First-principles data

HSE06 gives AgCd2GaS4 (Pmn21) a volume of 23.7 Å^3/atom. When AgCd2GaS4 (Pmn21) is measured, the volume is 23.30 Å³/atom (293 K, diffraction). r²SCAN gives Ti2Be2Ga (Cmmm) a volume of 12.8 Å^3/atom. r²SCAN+rVV10 predicts that Nb<sub>2</sub>Te<sub>2</sub>Se (C2/m, monoclinic) has a volume of 23.0 Å^3/atom. r²SCAN predicts that CuPdO<sub>2</sub> (Pmna, orthorhombic) has a volume of 11.6 Å^3/atom. r²SCAN gives Ta<sub>5</sub>Nb<sub>5</sub>Mo<sub>2</sub> (P4/mmm, tetragonal) a volume of 17.5 Å^3/atom. r²SCAN predicts that YbSi2 (P6/mmm) has a volume of 18.3 Å^3/atom. r²SCAN0 predicts that yttrium orthoaluminate (Pnma, orthorhombic) has a volume of 10.0 Å^3/atom. Experimentally, YAlO3 (P63/mmc) has a volume of 12.34 Å³/atom (diffraction). r²SCAN gives AlGe (F-43m, cubic) a volume of 24.1 Å^3/atom. r²SCAN gives ruthenium dinitride (Pnnm, orthorhombic) a volume of 9.0 Å^3/atom. HSE06 predicts that Sc<sub>2</sub>SnTe<sub>4</sub> (C2/m, monoclinic) has a volume of 32.3 Å^3/atom. r²SCAN predicts that alpha-quartz-type GaAsO4 (P3121) has a volume of 13.8 Å^3/atom. Experiment gives GaAsO4 (P3121) a volume of 13.61 Å³/atom (173 K, diffraction). r²SCAN gives ZnMnSi<sub>2</sub>O<sub>6</sub> (C2/c, monoclinic) a volume of 11.1 Å^3/atom.